ordered Sc0.75Al0.25N (Pm-3m, #221) was studied in LDA, where its Hill-averaged shear modulus GH equals 177.1 GPa, its VRH Young's modulus equals 422.3 GPa, its elastic constant C11 equals 441.3 GPa, its elastic constant C12 equals 122.4 GPa and its elastic constant C44 equals 190.0 GPa. dhcp Pd was studied in PBEsol, where its volume equals 14.6 Å3/atom. As measured, Pd (Fm-3m) has a volume of 14.75 Å³/atom (diffraction). Within PBE, In3PAs2 (I-4m2, #119) is found to have a lowest zone-center optical phonon frequency (negative if imaginary) of 49.61 1/cm. Within r2SCAN, IrMoO5 (Pmma) (+3.6% shear strain between [001] and [010]) (remark: doubtful) is found to have an average nearest-neighbor distance of 1.890 Å and a minimum distance from O to its nearest neighbors of 1.834 Å. fcc Ti was studied in PET-OMat-S (machine-learned potential), where its Hill-averaged shear modulus GH equals 34.30 GPa, its VRH Young's modulus equals 90.74 GPa, its elastic constant C11 equals 116.0 GPa, its elastic constant C12 equals 70.13 GPa and its elastic constant C44 equals 44.88 GPa. Experimentally, Ti (P63/mmc) has a shear modulus of 44.8 GPa (99.0% Ti). Experimentally, Ti (hcp, P63/mmc) has a Young's modulus of 116 GPa (293 K). rock-salt ScAs was studied in LDA (remark: without LO-TO splitting), where its highest-frequency Γ mode without LO–TO splitting equals 256 1/cm. ordered YSc1.5In0.5N3 (C2/m, #12) was studied in PBE, where its lowest zone-center optical phonon frequency (negative if imaginary) equals 113.5 1/cm and its average high-frequency dielectric constant equals 9.767. Within PET-MAD-S 1.6 (machine-learned potential), zinc-blende TiC is found to have a Hill-averaged shear modulus GH of 43.79 GPa, a VRH Young's modulus of 120.5 GPa, an elastic constant C11 of 200.6 GPa, an elastic constant C12 of 141.9 GPa and an elastic constant C44 of 57.26 GPa. In the lab, TiC (Fm-3m) shows a shear modulus of 187 GPa (single-crystal shear modulus on the glide plane). In the lab, TiC (NaCl type, Fm-3m) shows a Young's modulus of 451 GPa (298 K). InCuNiSn (F-43m, #216) was studied in LDA (VWN), where its DOS near EF (about ±0.2 eV) equals 0.497 states/eV per atom and its mean magnitude of the group velocity on the Fermi surface equals 7.241 10⁵ m/s. Ti2ZrMoSi4 (Pm, #6) (-3% [001] uniaxial strain) was studied in PBE, where its d_max from Zr to its first coordination shell equals 2.809 Å and its mean strain normal to the load axis equals 0.926 %. Mg4As2O9 (P-3, #147) (at a pressure of 6 GPa) was studied in HSE03, where its calculated energy gap equals 2.99 eV. Sc2GaN3 (P-3m1, #164) was studied in PBEsol, where its volume equals 10.6 Å3/atom. Within LDA, As2P5I3 (Cm, #8) (remark: doubtful) is found to have a DOS near EF (about ±0.2 eV) of 0.277 states/eV per atom. Within PBE+D3(BJ), ZnO (P63/mmc, #194) (remark: doubtful) is found to have a volume of 14.0 Å3/atom. As measured, ZnO (P63mc) has a volume of 11.90 Å³/atom (293 K, diffraction). Within PBE, body-centered cubic Nb ((001)-plane biaxial strain: +2%, cell clamped out of plane) is found to have a DOS near EF (about ±0.2 eV) of 1.623 states/eV per atom, a mean magnitude of the group velocity on the Fermi surface of 5.231 10⁵ m/s and a mean in-plane stress σ∥ (positive = tensile) of 6.926 GPa. ordered In0.5Ga0.25Al0.25P0.5As0.5 (Pm, #6) ((010) in-plane biaxial strain of +3.6%) was studied in PBE, where its d_max from As to its first coordination shell equals 2.738 Å and its strain component in the direction normal to (010) equals -1.886 %. GeBiSbTe4 (C2/m, #12) ((001) in-plane biaxial strain of -2%) was studied in PBE, where its d_max from Bi to its first coordination shell equals 3.332 Å and its strain component in the direction normal to (001) equals 2.187 %. Li3Al2Bi2 (C2/m, #12) ((100) in-plane biaxial strain of -2.4%) was studied in PBEsol, where its DOS near EF (about ±0.2 eV) equals 0.225 states/eV per atom and its mean in-plane stress σ∥ (positive = tensile) equals -1.337 GPa. Within WC, a 2D slab of TiSSe is found to have a DOS near EF (about ±0.2 eV) of 0.239 states/eV per atom. Within SevenNet-0 (machine-learned potential), Mn3Fe3Ga2 (Amm2, #38) ((010) in-plane biaxial strain of +1.5%) is found to have a volume of 12.3 Å3/atom. Within r2SCAN, Ba2CoNiTe4 (P4mm, #99) is found to have a magnetic moment of 0.26 Bohr magnetons per atom. Within r2SCAN, Li2PdS2 (Immm, #71) is found to have a lowest zone-center optical phonon frequency (negative if imaginary) of 87.78 1/cm. Within AM05, LaSiGeTaO8 (I-4m2, #119) ((100) in-plane biaxial strain of +1.5%) (remark: doubtful) is found to have an average electron effective mass of 2.10 mₑ. Within r2SCAN, CsAg2Cl3 (Cmcm, #63) is found to have a volume of 30.9 Å3/atom. LaLuO3 (P3m1, #156) ((0001) in-plane biaxial strain of -1.6%) was studied in PBEsol (remark: doubtful), where its strain energy equals 6.622 meV atom⁻¹. Within LDA, Ba4Se3S (Pm-3m) is found to have a ν (Hill average) of 0.265, an aggregate compressional wave velocity VP of 4.000 km/s, a polycrystalline shear wave velocity of 2.261 km/s and a Debye temperature from elastic constants of 231.9 K. Zr2Co2BiSb (R3m) was studied in PBE, where its E_f equals -0.60 eV per atom. Within PBE, Ga4Al2P3As3 (Cm, #8) (+3% [010] uniaxial strain) is found to have a d_max from Ga to its first coordination shell of 2.493 Å and a mean strain normal to the load axis of -0.665 %. Within GW (G0W0 from PBE), 2H-Si0.5Ge0.5 ((0001) in-plane biaxial strain of +1.2%) is found to have a calculated energy gap of 0.68 eV. In the lab, Si0.5Ge0.5 (alloy, amorphous) shows an optical gap of 1.45 eV (film, hydrogenated a-Si,Ge:H, about 50 at.% Ge, glow discharge, Tauc plot). Within PBE, cuprite Cu2O (remark: without LO-TO splitting) is found to have a highest-frequency Γ mode without LO–TO splitting of 609 1/cm. Measurements on Cu2O (Pn-3m) find a highest zone-centre phonon of 79 meV (Γ4- (Γ15-) mode). HfSiC2 (R3m, #160) was studied in PBE, where its static k value equals 16.7. GePN3 (Amm2) was studied in PBEsol, where its hole conductivity effective mass (directional harmonic mean) equals 0.841 mₑ.